| compound | symmetry | system | observed | theory | remark | V/N [A^3/atom] |
|---|---|---|---|---|---|---|
| TiSiC2 | R3m | -1% [1-100] uniaxial strain | - | DFT-PBEsol | - | 11.5 |
| ordered Ta0.5Nb0.5Ir3 | Fm-3m | - | - | SCAN | - | 14.3 |
| In | I4/mmm | (110) biaxial strain, ε = +1% | unstrained In (I4/mmm): volume = 26.02 Å³/atom (diffraction) | PET-OMAD-S (machine-learned potential) | doubtful | 25.6 |
| 2H-SiC | - | external pressure of 20 GPa | SiC (P63mc) at ambient pressure: volume = 10.34 Å³/atom (diffraction) | optB88-vdW | - | 9.7 |
| cubic SrF2 | Fm-3m | - | volume = 16.26 Å³/atom (diffraction) | DFT (LDA) | - | 15.1 |
| cubic Rb2Te | - | - | - | PBEsol+D3(BJ) | - | 46.9 |
| CaSi2 | I41/amd | - | CaSi2 (P-3m1): volume = 22.25 Å³/atom (diffraction) | DFT-PBE | - | 20.7 |
| rhombohedral SnTe | - | - | SnTe (Fm-3m): volume = 31.45 Å³/atom (diffraction) | DFT-PBEsol | - | 31.1 |
| zinc-blende BeSe | F-43m | -0.75% [111] uniaxial strain | - | DFT-r2SCAN | - | 17.2 |
| Cu | Fm-3m | - | volume = 11.83 Å³/atom (diffraction) | DFT (LDA) | - | 10.9 |
| CaF2-type NiSi2 | - | - | volume = 13.17 Å³/atom (diffraction) | GFN1-xTB (tight binding) | - | 15.0 |
| ScInN2 | P3m1 | - | - | DFT-PBEsol | - | 14.7 |
| CdZn2Te3 | I-4m2 | - | - | Stillinger-Weber (force field) | - | 30.2 |
| zinc-blende InP | F-43m | - | volume = 25.27 Å³/atom (diffraction) | DFT-PBE | - | 26.3 |
| K2PdBr4 | P4/mmm | +3% [001] uniaxial strain | unstrained K2PdBr4 (P4/mmm): volume = 33.79 Å³/atom (diffraction) | SCAN | - | 34.0 |
| wurtzite Si0.5Ge0.5 | - | (0001) biaxial strain, ε = -1.6% | - | DFT-r2SCAN | - | 20.7 |
| θ-TaN | - | - | volume = 10.78 Å³/atom (diffraction) | DFT (LDA) | - | 10.4 |
| Zr2CN | P4/mmm | - | - | PET-OMAD-S (machine-learned potential) | - | 12.2 |
| C15 ZrMo2 | Fd-3m | (001) biaxial strain, ε = -2.4% | unstrained ZrMo2 (Fd-3m): volume = 18.15 Å³/atom (diffraction) | DFT-PBEsol | - | 17.5 |
| 3C-AlN | - | - | AlN (P63mc): volume = 10.43 Å³/atom (diffraction) | SevenNet-0 (machine-learned potential) | - | 10.6 |
| CsCl-type RuAl | - | (001) biaxial strain, ε = -2% | unstrained RuAl (Pm-3m): volume = 13.39 Å³/atom (diffraction) | DFT-PBE | - | 13.3 |
| zinc-blende BeS | F-43m | - | - | DFT-PBE | - | 14.5 |
| ordered Ga0.5Al0.5N | P3m1 | (0001) biaxial strain, ε = +1.2% | - | PET-OMat-S (machine-learned potential) | - | 11.4 |
| gamma-CuBr | F-43m | - | volume = 23.09 Å³/atom (diffraction) | GFN1-xTB (tight binding) | - | 24.5 |